Calculated properties

compound & space group & theory & mean atomic volume [Å³ per atom] & lab value \\
\hline
monoclinic Na6Si3OS8 & P21/c & revTPSS & 22.3 & - \\
α-NaFeO2-type BiKSe2 & - & optB86b-vdW & 30.1 & volume = 30.22 Å³/atom (298 K, diffraction) \\
rhombohedral CsIO3 & R3m & optB88-vdW & 20.2 & volume = 20.37 Å³/atom (296 K, diffraction) \\
Li & Im-3m & RPBE & 21.1 & volume = 21.61 Å³/atom (293 K, diffraction) \\
cubic NaClO3 & - & B3LYP & 14.7 & volume = 14.05 Å³/atom (diffraction) \\
monoclinic Hg3Tl2Te4 & C2/c & LAK & 38.6 & volume = 31.42 Å³/atom (293 K, diffraction) \\
rock-salt LaP & Fm-3m & PBEsol & 26.7 & volume = 27.18 Å³/atom (diffraction) \\
tetragonal Fe2B & I4/mcm & PET-OMATPES (a learned potential that was trained on r²SCAN), at its own relaxed structure and not DFT's & 9.1 & volume = 9.24 Å³/atom (diffraction) \\
Nd3Ga3Ge2O10S3 & P-62c & PBE & 15.8 & - \\
trigonal Se & - & PBE+D3 & 24.5 & volume = 27.26 Å³/atom (diffraction) \\
hexagonal Co3LuB2 & P6/mmm & optB88-vdW & 10.6 & volume = 10.77 Å³/atom (diffraction) \\
hexagonal In2BP3O12 & P63/m & HSEsol & 12.5 & volume = 12.42 Å³/atom (293 K, diffraction) \\
Tb3Fe5O12 & Ia-3d & revPBE+D3 & 11.9 & volume = 12.02 Å³/atom (diffraction) \\
alpha-Dy & - & vdW-DF3-opt2 & 30.3 & volume = 31.52 Å³/atom (diffraction) \\
L12 Pt3Er & - & HSE06+D3 & 15.9 & volume = 16.63 Å³/atom (diffraction) \\
orthorhombic RhLa & Cmcm & HSEsol & 22.7 & - \\